| Crystal | Space group | System | Theory | Remark | Result | experiment |
|---|---|---|---|---|---|---|
| antifluorite Li2Se | - | - | GW (G0W0@PBEsol) | - | theoretical lowest direct bandgap 5.033 eV | - |
| AlB2-type TaB2 | - | +1.8% shear strain between [1-100] and [0001] | PBEsol | - | mean nearest-neighbour distance 1.988 angstrom; minimum distance from B to its nearest neighbors 1.781 angstrom; distance from boron to the furthest atom in its first coordination sphere 1.782 angstrom | - |
| LiHgP | F-43m, cubic | - | PBEsol | without LO-TO splitting | maximum zone-center phonon frequency (no LO-TO splitting) 267 1/cm | - |
| WNb | Pm-3m, cubic | on the lattice of WMo | r²SCAN | - | electron-phonon coupling parameter 0.253; electronic MFP λe (T = 300 K) 19.61 nm | - |
| ordered LiI0.5Br0.5 | P4/mmm, tetragonal | - | r²SCAN | doubtful: it includes the strain energy of another functional's geometry | ΔH_mix relative to LiBr (Fm-3m) and LiI (Fm-3m) 27.43 meV per atom | - |
| GaAlN2 | P3m1 | - | PBEsol | - | mean atomic volume 10.9 Å3/atom | - |
| B1 CsF | - | - | LDA | - | mean atomic volume 24.6 Å3/atom | volume 27.11 Å³/atom (diffraction) |
| Zr2CN | P4/mmm, tetragonal | - | LDA (VWN) | - | electronic DOS in a window of about ±0.2 eV centered on the Fermi energy 0.252 states/eV per atom; mean carrier speed at the Fermi energy 7.973 10⁵ m/s | - |